## ScVSi4 in Amm2
r2SCAN results
cell volume per atom: 14.8 Å³ per atom

## Ti4Mn4Al in R-3
r2SCAN results
cell volume per atom: 14.7 Å³ per atom

## Mo2CoB2 in P4/mbm
r2SCAN results
cell volume per atom: 10.3 Å³ per atom

## rhombohedral V2O3
r2SCAN results
cell volume per atom: 9.9 Å³ per atom
observed: volume = 9.86 Å³/atom (diffraction)

## Bi2IrO7 in Cmmm
r2SCAN+rVV10 results
cell volume per atom: 14.6 Å³ per atom

## TlMg2OsO6 in P-1
HSE06 results
cell volume per atom: 12.0 Å³ per atom

## Cu4OsNb3O12 in R-3
r2SCAN+U results
cell volume per atom: 10.9 Å³ per atom

## Sc2Fe3Si3 in Cmmm
r2SCAN results
cell volume per atom: 14.8 Å³ per atom

## BaTiO in P4/nmm
r2SCAN results
cell volume per atom: 25.1 Å³ per atom

## BiScTe3 in P2_1/m
r2SCAN results
cell volume per atom: 34.8 Å³ per atom

## W7Al in P4/mmm
r2SCAN results
cell volume per atom: 15.7 Å³ per atom

## FePtInO5 in Cm
r2SCAN+U results
cell volume per atom: 11.2 Å³ per atom